compound; symmetry; case; functional; remark; result; measured
CrPd8; No. 139; -; DFT-PBEsol; not the ground state; "elastic constant C13 172.2 GPa; elastic constant C33 246.4 GPa; elastic constant C44 91.47 GPa; largest spin moment on one atom 2.569 μB; Poisson's ratio (Hill average) 0.352; longitudinal speed of sound in a polycrystal 4.946 km/s"; -
MgLa2GeO6; No. 148; -; DFT-HSE06; -; "calculated widest gap near the Fermi level 6.018 eV; calculated gap between filled and empty levels 6.018 eV"; -
Ba3In2Bi4; -; (010)-oriented slab, approximately 7 Å thick, indexed in the unit cell of the ordered structure; DFT-HSE06; -; calculated band gap 0.43 eV; -
L10 CoPt; No. 123; -; DFT-PBEsol; -; "density of states within about 0.4 eV of the Fermi level 1.158 states/eV per atom; spin polarisation near the Fermi level -55.23 %; largest spin moment on one atom 1.880 μB"; ordered moment 1.7 μB (for Co, on a powder)
CsCl-type TmCd; Pm-3m; (110) surface, 5.2 Å film; DFT (LDA); -; "density of states within about 0.2 eV of the Fermi level 3.086 states/eV per atom; spin polarisation near the Fermi level -71.63 %; largest spin moment on one atom 1.305 μB"; -
Bi2S3O12; C2/c; Ge substituting for Bi, 1 in 4; DFT-r2SCAN; -; net spin moment of the cell 1 μB; -
Ru2NiAgAl6; C2; Si substituting for Al (site 4 of 6), 1 in 18; DFT-r2SCAN; -; "lattice constant a 4.422 Å; lattice constant b 14.10 Å; lattice constant c 4.417 Å; mean distance from the doped site to its 14 nearest neighbours 2.785 Å; change in volume per atom -0.456 %"; -
Mg2NiIn8; P4/mmm; neutral Mg vacancy, 33-atom cell, from the pure elements; DFT-HSE06; doubtful: it includes the strain energy of another functional's geometry; defect formation energy 0.27 eV; -
gamma-TiAl; P4/mmm; In substituting for Al, 1 in 16; SCAN; doubtful: it includes the strain energy of another functional's geometry; substitution energy 0.26 eV; -
W2VReS8; No. 25; point defect As_S (site 4 of 4), 1 in every 16 substituted; r2SCAN+rVV10; -; substitution energy 1.97 eV; -
Ba3Ag2Au2In2; Cm; -; TM; doubtful: it includes the strain energy of another functional's geometry; energy of mixing from Ba3Au4In2 and Ba3Ag4In2 in the C2/m structure -4.763 meV/atom; -
Al2Ga3Sb3Se3; No. 25; -; DFT-PBEsol; -; volume 27.9 Å³ per atom; -
TiCoAl2; -; (11-20)-oriented slab, ~8 Å thick, indexed on the ordered crystal's axes, outermost Al replaced by Ge; DFT-PBEsol; -; work function 3.92 eV; -
Mg5PbNb2Ir8; No. 123; dopants on mutually distant sites; PET-OMAD-S (machine-learned potential); -; interaction energy of the pair (negative for attraction) 0.261 eV; -
GaAl6P2As5; Imm2; -; SG4; -; "calculated widest gap near the Fermi level 1.205 eV; calculated gap between filled and empty levels 1.205 eV"; -
VW4Sn; No. 38; -; DFT-r2SCAN; -; energy of formation 0.28 eV per atom; -
(100)-oriented SrAg2Al2 surface; No. 139; film 6.5 angstroms in thickness; r2SCAN+SOC; -; work function 3.38 eV; -
rock-salt NbC; -; point defect Fe_Nb, 1 in every 27 substituted; SevenNet-0 (machine-learned potential); -; substitution energy 2.74 eV; -
Ta2Pt2Se5Te3; P3m1; -; r2SCAN+D3(BJ); -; density of states within about 0.4 eV of the Fermi level 0.390 states/eV per atom; -
NbNi2; P63/mmc; neutral Nb-on-Ni antisite (site 1 of 2), 36-atom cell, Ni-rich; MACE-MPA-0 (machine-learned potential); -; defect formation energy 0.78 eV; -
HfTaNi6; P-6m2; -; DFT-r2SCAN; -; "lattice constant a 5.157 Å; lattice constant c 4.259 Å"; -
Ta5BGe3; No. 193; point defect V_Ta (q = 0) (8-fold site), 36-atom simulation cell; DFT-r2SCAN; -; "mean outward shift of the defect site's first shell of neighbours -0.116 Å; largest shift of a host atom 0.128 Å"; -
(0001)-oriented Fe2Ni7 surface; No. 162; film 18.1 angstroms in thickness; DFT-PBEsol; -; surface energy 2.19 J/m²; -
(001)-oriented Ag2Zn3Ga2 surface; No. 12; film 13.0 angstroms in thickness; PET-OMAD-S (machine-learned potential); -; surface energy 0.80 J/m²; -
ordered K0.5Na0.5C; No. 62; point defect Sr_K, 1 in every 8 substituted; DFT-PBEsol; -; "net spin moment of the cell 0.995 μB; largest spin moment on one atom 0.098 μB"; -
(110)-oriented RuSn surface; No. 221; film 4.5 angstroms in thickness; PBEsol+DMFT; -; "largest lasting moment of a d shell in the paramagnet 0.357 μB; largest instantaneous moment of a d shell 1.536 μB; mass enhancement of the quasiparticles 1.446"; -
NaAuC2; P4/mmm; (110) surface, 13.1 Å film; TASK; -; ionization potential 5.46 eV; -
NbRhAs; No. 62; -; DFT-r2SCAN; -; "density of states within about 0.4 eV of the Fermi level 0.625 states/eV per atom; shear modulus (Hill average) 71.28 GPa; Young's modulus (Hill average) 192.7 GPa; Poisson's ratio (Hill average) 0.352; longitudinal speed of sound in a polycrystal 5.659 km/s; transverse speed of sound in a polycrystal 2.707 km/s"; -
Fe5Ge; No. 164; -; SevenNet-0 (machine-learned potential); -; volume 11.8 Å³ per atom; -
Zr2Cu2P3; No. 2; point defect O_P (next to 4 Cu and 3 Zr), 1 in every 12 substituted; DFT-r2SCAN; -; density of states within about 0.4 eV of the Fermi level 0.349 states/eV per atom; -
antifluorite Mg2Si; -; point defect S_Si, 1 in every 16 substituted; DFT-r2SCAN; doubtful: the moment doesn't fit the electron count, so bands are partly filled on this k-mesh; "net spin moment of the cell 0.507 μB; largest spin moment on one atom 0.011 μB"; -
(10-10)-oriented corundum-type In2S3 surface; -; film 7.6 angstroms in thickness; DFT-HSE06; -; ionization potential 7.06 eV; -